First-principles data

We ran r2SCAN on CrZr30TiO15N33 (P1) and found that its average volume per atom is 13 Å3/atom.

When Sr7Ag24AuF48 (Cmm2) is calculated with r2SCAN, the average volume per atom is 17 Å3/atom.

We ran r2SCAN on Tl2ZnSnS4 (I-42m) and found that its average volume per atom is 25 Å3/atom.

Experiment gives Gd2O3 (Ia-3) a volume of 15.70 Å³/atom (diffraction). We ran r2SCAN on Gd2O3 (R-3c) and found that its average volume per atom is 15 Å3/atom.

We ran r2SCAN on CdGeTeO6 (P312) and found that its average volume per atom is 12 Å3/atom.

We ran r2SCAN on Bi6TiF22 (P-1) and found that its average volume per atom is 15 Å3/atom.

We ran r2SCAN on PdCu2Be3 (P-3m1) and found that its average volume per atom is 10 Å3/atom.

When Ga24RhB7N32 (P1) is calculated with HSE06, the average volume per atom is 10 Å3/atom.

We ran PBEsol on La3SbTe3 (R3c) and found that its average volume per atom is 31 Å3/atom.

When (CO2)(TeF6)2 (C2/m) is calculated with r2SCAN+rVV10, the average volume per atom is 14 Å3/atom.

We ran r2SCAN on Li2WO4·H2O (Ama2) and found that its average volume per atom is 13 Å3/atom.

We ran r2SCAN on Ni34Zn12N11 (P4/mmm) and found that its average volume per atom is 11 Å3/atom.

When ZnBe4S5 (I-4) is calculated with r2SCAN, the average volume per atom is 15 Å3/atom.

Measurements on K2VO(P2O7) (P4bm) find a volume of 14.28 Å³/atom (diffraction). When K2VO(P2O7) (P212121) is calculated with r2SCAN+U, the average volume per atom is 15 Å3/atom.

When DyGeSe3 (R-3) is calculated with HSE06+D3, the average volume per atom is 26 Å3/atom.

We ran r2SCAN on Y6VO12 (R-3) and found that its average volume per atom is 13 Å3/atom.

When V3W11Mo2SnAs (I4mm) is calculated with r2SCAN, the average volume per atom is 16 Å3/atom.

We ran r2SCAN on Nb3Ni2Si (Imma) and found that its average volume per atom is 14 Å3/atom.

When SrLa2ZnO5 (I4/mcm) (NSP calculation) is calculated with r2SCAN, the average volume per atom is 15 Å3/atom.

When TiNb2S6 (P3m1) is calculated with r2SCAN+rVV10, the average volume per atom is 20 Å3/atom.

When Au2TiTe6 (P-31m) is calculated with r2SCAN+D4, the average volume per atom is 27 Å3/atom.

As measured, CaSiO3 (P21/c) has a volume of 13.22 Å³/atom (diffraction). We ran r2SCAN on parawollastonite (CaSiO3) (P21/c) and found that its average volume per atom is 13 Å3/atom.

We ran r2SCAN on ScNiAs (F-43m) and found that its average volume per atom is 16 Å3/atom.

We ran r2SCAN+rVV10 on GeOsSe (Pmn21) and found that its average volume per atom is 17 Å3/atom.